Task: estimate the PBE result for ordered CdS0.75Se0.25 in P3m1 (-1.5% (0001) biaxial strain).
Answer: average electron effective mass 0.10 m_0

Task: estimate the PET-OMat-S (machine-learned potential) result for InAl2P3 in Cmc2_1.
Answer: mean atomic volume 22.5 Å^3/atom

Q: What does PBEsol give for Ti3Nb3Al2C4 in P3m1?
A: The cell parameter a is 3.075 Å, the lattice parameter c is 18.64 Å, the mass per unit volume is 5.704 g/cc, the mean nearest-neighbour distance is 2.251 Å, the d_min(C–first shell) is 2.068 Å and the longest C–neighbour distance in the first coordination sphere is 2.197 Å.

Task: estimate the PBE result for VMoN2 in P-6m2.
Answer: DOS near EF (about ±0.2 eV) 0.551 states/eV per atom

Task: estimate the PBE result for a 2D form of GeI2.
Answer: E_vac − E_CBM 4.02 eV

Task: estimate the PBEsol result for Ru2SnSeS2 in Pc.
Answer: mean atomic volume 17.4 Å^3/atom

Q: What does GW (G₀W₀@PBE) give for Ga2AlP2As in P3m1 (at 4 GPa)?
A: The theoretical Eg is 2.00 eV.

Task: estimate the MACE-MPA-0 (machine-learned potential) result for SrInPb in Pnma.
Answer: frequency of the lowest Γ-point optical mode (negative values denote imaginary frequencies) 28.08 1/cm

Task: estimate the PET-OMat-S (machine-learned potential) result for Mn3CoB4 in Pm.
Answer: mean atomic volume 8.2 Å^3/atom

Q: What does SevenNet-l3i5 (machine-learned potential) give for WO3 in Pm-3m (remark: without LO-TO splitting)?
A: The highest phonon wavenumber at q = 0 (without LO–TO splitting) is 587 1/cm.

Q: What does PBE give for NdO in Fm-3m (remark: without LO-TO splitting)?
A: The highest phonon wavenumber at q = 0 (without LO–TO splitting) is 311 1/cm.

Task: estimate the r²SCAN result for LiIrGa2 in Fm-3m (remark: without LO-TO splitting).
Answer: highest phonon wavenumber at q = 0 (without LO–TO splitting) 382 1/cm

Task: estimate the r²SCAN result for Pb2NiN2 in I4/mmm (at 12 GPa).
Answer: DOS near EF (about ±0.2 eV) 0.752 states/eV per atom

Task: estimate the r²SCAN result for ordered Al0.75Ga0.25As in P-43m (-0.75% (111) biaxial strain).
Answer: energy relative to the unstrained structure 1.493 meV per atom and direction-averaged in-plane stress σip (positive for tension) -1.325 GPa

Task: estimate the PBE+D3 result for SbSBr in Pnma (+2% biaxial (010) strain at constant perpendicular cell length).
Answer: directionally averaged hole effective mass (harmonic mean) 0.770 m_0

Q: What does PBE give for KLaTi2O6 in Pmm2?
A: The heat of formation is -3.04 eV atom⁻¹.

Task: estimate the PBE0@PBE result for demicheleite-(I) (BiSI) in Pnma (-1.5% strain applied along the [010] axis).
Answer: theoretical min. direct gap 3.147 eV
Experiment gives unstrained BiSI (Pnma) a smallest direct gap of 1.63 eV (room-temperature photoluminescence peak).

Task: estimate the MACE-MPA-0 (machine-learned potential) result for MgSb2O6 in P4_2/mnm.
Answer: mean atomic volume 11.5 Å^3/atom
When it is measured, the volume is 10.97 Å³/atom (diffraction).

Q: What does rev-vdW-DF2 give for CdCrO2 in P4/mmm (remark: not the ground state)?
A: The total magnetic moment per atom is 0.79 μB/atom.

Task: estimate the r2SCAN+D3(BJ) result for 2H-SnS2 in P-3m1 (+2% uniaxial strain along [1-100]).
Answer: theoretical min. direct gap 1.927 eV
When unstrained SnS2 (P-3m1) is measured, the smallest direct gap is 2.88 eV (optical measurement).

Task: estimate the r²SCAN result for ZnCdSSe in Pm.
Answer: d_min(Cd–first shell) 2.533 Å and longest Cd–neighbour distance in the first coordination sphere 2.637 Å

Task: estimate the LDA result for Si2CGe in P-6m2 (at 4 GPa).
Answer: mean atomic volume 14.2 Å^3/atom

Task: estimate the PBEsol result for FeCoPtNi in Pmmm (-2% strain applied along the [010] axis).
Answer: DOS near EF (about ±0.2 eV) 0.715 states/eV per atom, near-EF spin polarization -40.12 %, highest spin moment of any atom 2.831 μ_B, energy relative to the unstrained structure 2.621 meV per atom and uniaxial stress σ (positive in tension) -3.359 GPa

Q: What does PET-OMat-S (machine-learned potential) give for ordered AlAs0.75Sb0.25 in Amm2 (keeping the Ga4As3Sb lattice)?
A: The K0 is 59 GPa.

Q: What does PBE give for ordered LiCl0.5Br0.5 in R-3m (+0.75% shear deformation between [1-100] and [0001])?
A: The mean nearest-neighbour distance is 2.634 Å, the d_min(Cl–first shell) is 2.609 Å and the longest Cl–neighbour distance in the first coordination sphere is 2.626 Å.

Q: What does PET-OMat-S (machine-learned potential) give for ε-CoSi?
A: The frequency of the lowest Γ-point optical mode (negative values denote imaginary frequencies) is 180.2 1/cm.

Task: estimate the PET-MAD-S 1.6 (machine-learned potential) result for ordered Ga0.6Al0.4P0.4Sb0.6 in Imm2.
Answer: Debye temperature (elastic) 315.3 K

Q: What does PBEsol give for In3PAsSb in Cm (+2.4% biaxial (100) strain at constant perpendicular cell length)?
A: The mean nearest-neighbour distance is 2.643 Å, the d_min(Sb–first shell) is 2.818 Å and the longest Sb–neighbour distance in the first coordination sphere is 2.840 Å.

Q: What does PET-OMat-S (machine-learned potential) give for KFeSe2 in C2/c (remark: not the ground state)?
A: The mean atomic volume is 27.9 Å^3/atom.

Q: What does PW91 give for B2 HfRu in Pm-3m?
A: The mean atomic volume is 17.1 Å^3/atom.
As measured, it has a volume of 16.77 Å³/atom (diffraction).

Q: What does HSE06 give for Pb2SbNbO6 in Pmm2?
A: The theoretical min. direct gap is 1.890 eV.

Task: estimate the r²SCAN result for GeBi3SbTe7 in P3m1.
Answer: directionally averaged hole effective mass (harmonic mean) 0.066 m_0